Calculated properties

Task: estimate the DFT-PBEsol result for tetragonal spinel Cu₂GeO₄.
Answer: calculated smallest direct gap 0.61 eV

Task: estimate the DFT (r2SCAN) result for tetragonal Si1 Th2 (I4/mcm).
Answer: crystallographic density D_x 9.99 g/cm3, ΔE vs. competing phases 15 meV per atom, atomisation energy per atom 6.07 eV per atom and electronic density of states at the Fermi level N(E_F) 0.58 per eV per atom

Q: What does r2SCANh give for Ba2LuAuO4 (P4/mmm)?
A: The magnetic moment per atom is 0.00 Bohr magnetons per atom.

Task: estimate the DFT-PBE result for Ti3TaNb4 (Im-3m).
Answer: magnetic moment per atom 0.00 Bohr magnetons per atom

Q: What does r2SCAN+rVV10 give for Na2CaSc2S5 (R3m)?
A: The V/N is 20.6 Å³/atom.

Q: What does DFT (r2SCAN) give for tetragonal Ba1 H5 Ir1 Sr1 (P4/nmm)?
A: The formation energy from the elements is -0.68 eV per atom.

Task: estimate the DFT (r2SCAN) result for orthorhombic B4 Mn1 Np1 (Pbam).
Answer: crystallographic density D_x 9.33 g/cm3, ΔE vs. competing phases -11 meV per atom, atomisation energy per atom 5.97 eV per atom and electronic density of states at the Fermi level N(E_F) 0.35 per eV per atom

Experimentally, MgO (Fm-3m) has a volume of 9.34 Å³/atom (diffraction).
Q: What does DFT (r2SCAN) give for periclase (magnesia)?
A: The V/N is 9.3 Å³/atom.